DFT results

According to r2SCAN, AuCu3O12Y4 (space group Pm) has a volume of 12 Å³/atom.
At the r2SCAN level, Mn7O12Th (space group Im-3) shows a volume of 11 Å³/atom.
At the HSE06 level, zinc-blende magnesium telluride shows a volume of 34 Å³/atom. Experiment gives MgTe (P63mc) a volume of 33.00 Å³/atom (diffraction).
At the PBE level, MnPdAs (space group P-62m) shows a volume of 16 Å³/atom.
At the r2SCAN level, Bi2Li3Sc (space group I-42d) shows a volume of 26 Å³/atom.
According to r2SCAN+rVV10, CsGaSnTe4 (space group P4/nbm) has a volume of 42 Å³/atom.
According to r2SCAN, Mn2MoSn (space group I4/mmm) has a volume of 16 Å³/atom.
At the PBE level, LaOsP (space group P2_13) shows a volume of 21 Å³/atom.
According to PBE, CrMo2O6 (space group P42/mnm) has a volume of 11 Å³/atom.
At the PBE level, B6Re2Ta (space group Cmcm) shows a volume of 10 Å³/atom.
At the r2SCAN+rVV10 level, cesium pentazolate (CsN5) (space group Imm2) (spin-paired calculation) shows a volume of 19 Å³/atom.
At the PBE level, BInY3 (space group Pm-3m) shows a volume of 26 Å³/atom.
According to r2SCAN+rVV10, SbSe2Tl (space group P2_1/m) has a volume of 28 Å³/atom. Experimentally, SbSe2Tl (Cmmm) has a volume of 28.21 Å³/atom (diffraction).
At the r2SCAN level, ClLa5OsS3 (space group R3m) shows a volume of 27 Å³/atom.
According to HSEsol, BaOTeZn (space group P6_3mc) has a volume of 25 Å³/atom.
At the r2SCAN+D4 level, PoSe2 (space group C2/m) shows a volume of 30 Å³/atom.